Ru3O8 (Cmmm); MACE-MPA-0 (machine-learned potential); volume: 11.2 Å³/atom
AlB3N4 (Pmm2, orthorhombic), P = 1.5 GPa; GFN1-xTB (tight binding) (remark: doubtful: it relaxed to a cell whose proportions differ from the given one's by over 8%); lowest optical phonon at the zone centre (negative if imaginary): -325.4 cm⁻¹
Nb2CAs MAX phase, (0001) biaxial strain, ε = -0.75%; DFT (LDA); density of states within about 0.2 eV of the Fermi level: 0.370 states/eV per atom
Bi3SbS6, two-dimensional crystal; DFT-HSE06 (remark: doubtful); electron affinity: 5.04 eV
ZnO; DFT-PBE; lowest optical phonon at the zone centre (negative if imaginary): 91.68 cm⁻¹
SnPb2Ge3 (I-4m2, tetragonal); DFT-PBE; lattice constant a: 4.497 Å; lattice constant c: 19.16 Å; density: 6.438 g/cm³; mean distance to the nearest neighbour: 2.747 Å; shortest distance from Pb to its first shell of neighbours: 2.776 Å; longest distance from Pb to its first shell of neighbours: 2.780 Å
CoNbS4, two-dimensional crystal, ε = +1.5% along the shortest lattice translation, zero transverse strain; DFT-HSE06 (remark: doubtful: the step to a band edge, which was taken from another method's bands, may not hold here); theoretical smallest direct gap: 1.200 eV
BiSb2S3 (P3m1, trigonal); PBE+D3(BJ); volume: 25.3 Å³/atom
Ag2Mn3BiO8 (R-3m, rhombohedral); PBE+U; formation energy: -1.45 eV/atom
HgZn3Te4 (Amm2, orthorhombic), -1% [010] uniaxial strain; DFT (LDA); mean electron effective mass: 0.06 m_e
AlSb, +3% [001] uniaxial strain, lateral dimensions fixed; DFT-PBEsol (remark: doubtful); static dielectric constant: 13.9; vs measured: unstrained AlSb (F-43m): static permittivity 12.04
GeV4C4Sn (P3m1, trigonal); DFT-r2SCAN; density: 5.453 g/cm³; mean distance to the nearest neighbour: 2.030 Å; lattice constant a: 3.354 Å; lattice constant c: 13.85 Å; mean distance from the V site to its first shell of neighbours: 1.959 Å
Hf2Ti3N5 (Immm, orthorhombic); DFT (LDA) (remark: doubtful: it includes the strain energy of another functional's geometry); formation energy: -2.16 eV/atom
Ti4Co5Ni (P4/mmm, tetragonal); RPBE (remark: doubtful); net magnetic moment: 0.38 μB/atom
SnW2MoS8 (P3m1, trigonal), -1% [11-20] uniaxial strain; PBE+D3(BJ); volume: 18.3 Å³/atom
GdAlO3 (P3m1, trigonal); DFT-PBEsol; net magnetic moment: 1.40 μB/atom
AgCu5Sn2 (Pm, monoclinic), +0.75% [100] uniaxial strain; DFT (LDA); density of states within about 0.2 eV of the Fermi level: 0.263 states/eV per atom; energy relative to the unstrained cell: 0.122 meV/atom; uniaxial stress, positive in tension: 0.413 GPa
MgZnO2 (P3m1, trigonal); AM05; bulk modulus: 128 GPa
GeBiSbTe4 (Cm); PET-OMat-S (machine-learned potential) (remark: doubtful: it includes the strain energy of another functional's geometry); formation energy: -0.14 eV/atom
hexagonal LiI; vdW-DF-cx; volume: 33.7 Å³/atom; vs measured: LiI (Fm-3m): volume 27.00 Å³/atom (diffraction)
Al3InP4 (P-43m); DFT (LDA); volume: 21.1 Å³/atom
SiGe (Pmm2, orthorhombic), (001) biaxial strain, ε = +1.5%; PET-MAD-S 1.6 (machine-learned potential); energy relative to the unstrained cell: 3.837 meV/atom; mean in-plane stress, positive in tension: 1.885 GPa
YAl3N4 (P-43m, cubic); WC; mean electron effective mass: 0.26 m_e
Sn2Pt2S7Se (Cm, monoclinic), +3% [100] uniaxial strain; r2SCAN+rVV10; hole mass (harmonic mean over directions): 1.103 m_e
ZrHfSe2Te2, two-dimensional crystal, in the ZrTiSe2Te2 lattice; DFT-PBEsol; mean distance to the nearest neighbour: 2.706 Å; height between the outermost atoms: 3.487 Å; mean distance from the Hf site to its 6 nearest neighbours: 2.744 Å
PtAgPb (Imma, orthorhombic); DFT (LDA); volume: 19.2 Å³/atom
Mg3Sb2 (P-3m1), +0.8% uniaxial strain along [0001]; DFT (LDA); volume: 25.1 Å³/atom; vs measured: unstrained Mg3Sb2 (P-3m1): volume 26.18 Å³/atom (diffraction)
Mn2CoNi (Pmmm, orthorhombic), (010) biaxial strain, ε = +2.4%; MEAM (force field); energy relative to the unstrained cell: 7.846 meV/atom; mean in-plane stress, positive in tension: 4.361 GPa
MgTaNbO6 (P-42_1m, tetragonal); LAK; hole mass (harmonic mean over directions): 2.013 m_e
NbVAsP (Imm2, orthorhombic); PET-OMat-S (machine-learned potential); bulk modulus: 156 GPa
In2GaAlO6 (Cm, monoclinic); DFT-r2SCAN; theoretical smallest direct gap: 2.163 eV
CsRbGeI6 (F-43m, cubic); MACE-MPA-0 (machine-learned potential) (remark: without LO-TO splitting); highest zone-center phonon frequency: 115 cm-1